Computed values

* Ba3LaAu4 (#123), substitutional Ga on the Au site (8-fold site), sublattice concentration 1/16: DFT-PBEsol N(E) within ~0.4 eV of E_F 0.722 states/eV per atom
* Y2SiS (#141), (100) surface plane, film 11.2 angstroms in thickness: DFT-PBEsol specific surface energy 0.83 J/m2
* Ti4CoGe3 (#140), (101) surface plane, film 11.0 angstroms in thickness: DFT-r2SCAN specific surface energy 1.84 J/m2
* Pd3Cu13 (#38): DFT-PBEsol N(E) within ~0.4 eV of E_F 0.315 states/eV per atom
* Au6Ag2Zn3 (#12): PET-OMat-S (machine-learned potential) formation energy per atom -0.15 eV atom⁻¹
* Fe3B2 (#127), (101) surface plane, film 3.8 angstroms in thickness: DFT-r2SCAN (remark: doubtful) work function φ 4.37 eV
* Rb2InBiI6 (#146): AM05 (remark: doubtful: it includes the strain energy of another functional's geometry) formation energy per atom -0.96 eV atom⁻¹
* D03-ordered triiron aluminide, substitutional Au on the Fe site (next to 8 Fe), sublattice concentration 1/24: r2SCAN+rVV10 N(E) within ~0.4 eV of E_F 0.774 states/eV per atom, spin polarization near the Fermi level -55.85 %, maximum local spin moment 2.671 μ_B
* SnGe3Si6 (#119), neutral Ge vacancy (site 1 of 2), 30-atom supercell: DFT-HSE06 theoretical E_gap (HOMO-LUMO) 0.000 eV
* Cd2Zn4S3Se3 (Pmm2), neutral Se vacancy (site 2 of 3), 24-atom cell, from the pure elements: DFT-r2SCAN defect formation enthalpy ΔH_f 3.76 eV
* ZnTa2O6 (zinc tantalate) (#136): DFT-HSE06 volume per atom 11.5 A^3/atom [experiment: ZnTa2O6 (Pbcn): volume 11.32 Å³/atom (diffraction)]
* TiCoNiZn (#119), substitutional Ir on the Co site, sublattice concentration 1/8: DFT-r2SCAN N(E) within ~0.4 eV of E_F 0.516 states/eV per atom
* RuIrO4 (#109): BLYP formation energy per atom -1.19 eV atom⁻¹
* Cu3SbS4 (Pmn21), Cr substituting for Cu (site 1 of 2), 1 in 12: GAM (remark: doubtful: it includes the strain energy of another functional's geometry) substitution energy 0.85 eV
* CsSnF2Br (#8), (010) surface plane, film 10.7 angstroms in thickness: DFT-PBEsol ⟨d_NN⟩ 2.358 Å, vertical distance between the film's topmost and bottommost nuclei 9.713 Å, minimum interatomic distance 2.008 Å
* Pd3Te3Se (#8): SG4 (remark: doubtful: it includes the strain energy of another functional's geometry) mixing energy relative to Pd3Te4 and Pd3Se4 in the C2/m structure 8.234 meV atom⁻¹